Calculations on hedenbergite (CaFeSi$_2$O$_6$) with LAK yield an average volume per atom of 11.4 Å^3/atom. Measurements on it find a volume of 11.25 Å³/atom (diffraction).